DFT results

HISS predicts that L12 Ni3Mn has a calculated band gap of 0.00 eV. Measurements on it find a band gap of 0 eV (ordered fcc, metallic, no gap).

LDA predicts that Zr2WGe2 (space group P4/mbm) (remark: doubtful: it includes the strain energy of another functional's geometry) has a ΔH_f of -0.66 eV atom⁻¹.

r2SCAN predicts that LaAlTeSe (space group Pm) (1 + 1 superlattice) has an incompressibility of 53 GPa.

LDA gives ScTi3P2 (space group I4mm) (remark: doubtful: it includes the strain energy of another functional's geometry) a ΔH_f of -1.19 eV atom⁻¹.

MS-B86bl gives TaNbWAl (space group P4/mmm) (4 + 4 superlattice) (remark: doubtful: it includes the strain energy of another functional's geometry) a ΔH_f of -0.11 eV atom⁻¹.

r2SCAN gives TaCo2 (space group Cmmm) an average volume per atom of 12.4 Å³/atom. Experimentally, TaCo2 (Fd-3m) has a volume of 12.59 Å³/atom (diffraction).

HSE06 predicts that CsRbMgCdSb2 (space group Pm) (2 + 2 superlattice) has a hole effective mass m_h* harmonically averaged over directions of 0.415 m_0, a VRH shear modulus G of 11.75 GPa, a Hill-averaged Young's modulus of 29.07 GPa, an isotropic Poisson ratio (VRH) of 0.237, a polycrystalline longitudinal sound velocity of 2.718 km/s and a transverse wave speed c_T in a polycrystalline solid of 1.596 km/s.

rev-vdW-DF2 gives HfZrSn2S8 (space group P21/m) (2 + 2 superlattice) a calculated band gap of 0.00 eV.

PET-OMat-S (machine-learned potential) predicts that TaMoIrRh (space group Pmmm) has a ΔH_f of -0.42 eV atom⁻¹.

SevenNet-l3i5 (machine-learned potential) gives IrRuO4 (space group P21/c) (1 + 1 superlattice) an incompressibility of 279 GPa.

LDA predicts that ordered Cs2.5K0.5As (space group P-6m2) (remark: doubtful: it includes the strain energy of another functional's geometry) has a ΔH_f of -0.45 eV atom⁻¹.

PET-MAD-S 1.6 (machine-learned potential) predicts that ordered IrSn0.5Ge0.5 (space group Pmma) (1 + 1 superlattice) has a VRH shear modulus G of 63.13 GPa, a Hill-averaged Young's modulus of 168.3 GPa, an isotropic Poisson ratio (VRH) of 0.333, a polycrystalline longitudinal sound velocity of 4.351 km/s, a transverse wave speed c_T in a polycrystalline solid of 2.176 km/s and a θ_D from the mean sound velocity of 277.7 K.

LDA gives Li2Se2AsPS2 (space group Pm) (1 + 1 superlattice) an average volume per atom of 18.4 Å³/atom.

vdW-DF3-opt2 gives MnCoN2 (space group P-4m2) (1 + 1 superlattice) a DOS within ~0.4 eV of E_F of 0.798 states/eV per atom.

MACE-MPA-0 (machine-learned potential) predicts that Zr2Rh (space group I4/mmm) has a ΔH_f of -0.58 eV atom⁻¹.

HSE06 gives Ca2Ni3CuGe2 (space group P3m1) a calculated band gap of 0.00 eV.

r2SCAN predicts that HfTiCo2Pd2In2 (space group P4mm) (1 + 1 superlattice) (remark: doubtful: it includes the strain energy of another functional's geometry) has a ΔH_f of -0.48 eV atom⁻¹.

r2SCAN+D3(BJ) gives a nanosheet of ErHCl (two layers, turned 180°, Cl over Cl) a net spin moment of 0.95 μ_B/atom.

PBEsol predicts that ordered Rb0.5K0.5O (space group C2/m) (2 + 2 superlattice) has a CBM effective mass of 1.01 m_0.

HSE06 predicts that NiPdAl (space group P4/nbm) (2 + 2 superlattice) has a ΔH_f of -0.50 eV atom⁻¹.

PBEsol predicts that alpha-PbO2-type SnO2 has a median of the optical transition energies of 8.173 eV.

MACE-MPA-0 (machine-learned potential) gives CrMoAs4 (space group P-6m2) (1 + 1 superlattice) (remark: doubtful: it relaxed to a cell whose proportions differ from the given one's by over 8%) an incompressibility of 92 GPa.

r2SCAN gives PbSn2S2Te (space group Cmc2_1) an average volume per atom of 31.7 Å³/atom.

PBEsol+DMFT predicts that Fe2CoNi2Ir7 (space group Cmm2) (2 + 2 superlattice) has a largest persistent d-electron local moment in the paramagnet of 1.643 μ_B, a largest unscreened (instantaneous) d-shell local moment of 2.312 μ_B and a mass enhancement m*/m of 1.966.

PBEsol gives TaVIr2 (space group P4/mmm) (2 + 2 superlattice) an average volume per atom of 14.5 Å³/atom.

r2SCAN-L gives NbMoRu2Co2 (space group P-6m2) (1 + 1 superlattice) (remark: doubtful: it includes the strain energy of another functional's geometry) a ΔH_f of -0.09 eV atom⁻¹.

PET-OMat-S (machine-learned potential) predicts that LiYbAg2SbP (space group P-3m1) (2 + 2 superlattice) has a C44 of 25.71 GPa, an isotropic Poisson ratio (VRH) of 0.343, a polycrystalline longitudinal sound velocity of 3.687 km/s, a transverse wave speed c_T in a polycrystalline solid of 1.805 km/s and a θ_D from the mean sound velocity of 223.9 K.

LDA predicts that Li2Lu2Pd2SiGe (space group R3m) (1 + 1 superlattice) has a hole effective mass m_h* harmonically averaged over directions of 0.238 m_0.

PBEsol gives Y2BiO2 (space group I4/mmm) a ΔH_f of -2.80 eV atom⁻¹.

PET-OMat-S (machine-learned potential) gives Hf2ZrTaW4Si4 (space group Aem2) (2 + 2 superlattice) an average volume per atom of 16.1 Å³/atom.

r2SCAN gives CsCl-type RhAl a DOS within ~0.4 eV of E_F of 0.311 states/eV per atom.

r2SCAN gives BaSrCd2Sb4 (space group P4mm) (1 + 1 superlattice) a ρ_calc of 6.233 g/cc, an average distance from each atom to its closest neighbor of 3.149 Å, a length of lattice vector a of 4.531 Å, a c-axis lattice parameter of 12.16 Å, a Ba–neighbour distance averaged over the 12 closest atoms of 3.772 Å and a Sr–neighbour distance averaged over the 12 closest atoms of 3.649 Å.